At the r²SCAN level, Rb2CrSe3 in Cmcm shows a maximum atomic magnetic moment μ_max of 2.36 μB, a magnetization of 0.12 T, an absolute spin polarisation at the Fermi level of 100 % and an energy by which FM order is favored over the best competing order of 17 meV per magnetic atom. According to r²SCAN, orthorhombic cobalt monophosphide has a maximum atomic magnetic moment μ_max of 0.31 μB, a magnetization of 0.15 T, an absolute spin polarisation at the Fermi level of 53 % and an energy by which FM order is favored over the best competing order of 7 meV per magnetic atom. At the r²SCAN level, HfMnAl in Cmcm shows a maximum atomic magnetic moment μ_max of 3.21 μB, a magnetization of 0.00 T, an absolute spin polarisation at the Fermi level of 0.00 % and an energy by which FM order is favored over the best competing order of -41 meV per magnetic atom. According to r²SCAN, La2TcN3 in Immm has a maximum atomic magnetic moment μ_max of 0.69 μB, a magnetization of 0.00 T, an absolute spin polarisation at the Fermi level of 0.00 % and an energy by which FM order is favored over the best competing order of -32 meV per magnetic atom. According to r²SCAN+U, Bi2VO5 in C2/c (remark: the magnetic order is undecided) has a maximum atomic magnetic moment μ_max of 0.69 μB, a magnetization of 0.10 T and an energy by which FM order is favored over the best competing order of 0.0 meV per magnetic atom. According to r²SCAN+U, V3MoO6 in R-3 has a maximum atomic magnetic moment μ_max of 1.63 μB, a magnetization of 0.00 T and an energy by which FM order is favored over the best competing order of -99 meV per magnetic atom. At the r²SCAN+U level, Ca2TaMoO6 in P21/c shows a maximum atomic magnetic moment μ_max of 1.70 μB, a magnetization of 0.00 T and an energy by which FM order is favored over the best competing order of -14.1 meV per magnetic atom. At the HSE06+D3 level, CrOF in Pmn21 shows a maximum atomic magnetic moment μ_max of 2.34 μB, a magnetization of 0.00 T and an energy by which FM order is favored over the best competing order of -12 meV per magnetic atom. At the r²SCAN+U level, Nb4VO12 in P1 (remark: the magnetic order is undecided) shows a maximum atomic magnetic moment μ_max of 0.76 μB, a magnetization of 0.05 T and an energy by which FM order is favored over the best competing order of 0.0 meV per magnetic atom. According to r²SCAN, CuAu-type NiPt has a maximum atomic magnetic moment μ_max of 0.97 μB, a magnetization of 0.57 T, an absolute spin polarisation at the Fermi level of 61 % and an energy by which FM order is favored over the best competing order of 37 meV per magnetic atom. When Ni0.5Pt0.5 (alloy, Fm-3m) is measured, the ordered moment is 0.28 μB (for Ni, magnetic diffuse neutron scattering). When NiPt (disordered, Fm-3m) is measured, the saturation moment per atom is 0.25 μB (disordered, vibrating sample magnetometer). According to r²SCAN+U, Ca(VO)2(PO4)2 in Fdd2 (remark: the magnetic order is undecided) has a maximum atomic magnetic moment μ_max of 0.75 μB, a magnetization of 0.14 T and an energy by which FM order is favored over the best competing order of 0.0 meV per magnetic atom. As measured, it has an ordered moment of 0.9 μB (powder, for V, 1.8 K, saturation magnetization per V). At the r²SCAN level, Pb3Mn3(TeO6)(PO4)2 in P321 (remark: the magnetic order is undecided) shows a maximum atomic magnetic moment μ_max of 4.00 μB, a magnetization of 0.17 T and an energy by which FM order is favored over the best competing order of -6 meV per magnetic atom.